Computed values

Q: What does r²SCAN give for Mg3Te2Se (Cc)?
A: The ρ is 3.62 g/cm3, the formation energy with respect to competing phases is 13 meV/atom and the cohesive energy Ec is 3.22 eV/atom.

Task: estimate the r²SCAN result for hexagonal MoP.
Answer: shear modulus G 146.3 GPa and E-modulus 362 GPa

Q: What does r²SCAN give for TiS2 (P-3m1)?
A: The V/N is 20.2 Å³/atom.
Experimentally, TiS2 (P-3m1) has a volume of 18.96 Å³/atom (diffraction).

Task: estimate the OFR2 result for L12 TaCo3.
Answer: net magnetization 0.00 μB per atom

Task: estimate the r²SCAN result for the Mg2Ir6B (331) surface (Fm-3m).
Answer: work function 4.73 eV

Task: estimate the r2SCAN+U result for NaMnVO4 (Pnma).
Answer: calculated Eg^dir 2.59 eV

Q: What does PBEsol+DMFT at 600 K with a fixed double counting, paramagnetic give for Fe3Co4Si (I4/mmm)?
A: The Eg (DMFT, paramagnetic) is 0.0 eV, the largest DMFT instantaneous on-site magnetic moment (z component) is 2.72 μ_B and the largest long-lived local moment along one axis in paramagnetic DMFT is 2.48 μ_B.

Q: What does r²SCAN give for Li3CaGa2 (C2/m)?
A: The compression modulus is 32 GPa.

Q: What does r²SCAN give for the Hf2Co (100) surface (I4/mcm)?
A: The work function is 3.81 eV.

Task: estimate the r²SCAN result for Rh2InSi (Pnma) (temperature: 1250, phases: crystal).
Answer: DFT-MD volume of the crystalline solid at 1250 K 16.35 Å³/atom

Task: estimate the r²SCAN result for cubic Laves phase ZrFe2.
Answer: largest atom-resolved magnetic moment 2.51 μ_B, magnetization 0.93 T, modulus of the electron spin polarization P(EF) 11 % and magnetic energy difference ΔE = E_other − EFM (lowest-energy other order) 151 meV per magnetic atom
In experiments on it, the ordered moment is 2.11 μB (single crystal, for Fe, 4.2 K, polarized and unpolarized neutron diffraction) and the saturation moment per atom is 1.047 μB (4.2 K, saturation magnetization).

Task: estimate the r²SCAN result for LaGdO2 (R-3m).
Answer: V/N 15.9 Å³/atom

Task: estimate the PBEsol+DMFT at 600 K, paramagnetic result for orthorhombic YVO3.
Answer: largest DMFT instantaneous on-site magnetic moment (z component) 2.13 μ_B, largest long-lived local moment along one axis in paramagnetic DMFT 1.92 μ_B and calculated energy gap of the paramagnetic state from dynamical mean-field theory 0.85 eV
Experimentally, it has a band gap of 1.5 eV (orthorhombic perovskite, G-type spin and C-type orbital order, single crystal, 10 K, reflectivity with Kramers-Kronig analysis).

Q: What does r2SCAN+rVV10 give for cubic ScF3?
A: The ρ is 2.60 g/cm3, the formation energy with respect to competing phases is 9 meV/atom and the cohesive energy Ec is 5.99 eV/atom.
As measured, it has a density of 2.5 g/cm³ and a cohesive energy of 5.86 eV per atom (heats of formation).

Task: estimate the AFQMC on the volume (with the RPA's size correction) result for double perovskite Ba2YSbO6 (Fm-3m).
Answer: bulk modulus K calculated with AFQMC 140 GPa, volume from auxiliary-field quantum Monte Carlo 14.90 Å³/atom and AFQMC volume correction -0.7 %

Task: estimate the r²SCAN result for KCaP (P4/nmm).
Answer: shear modulus G 12 GPa and E-modulus 32 GPa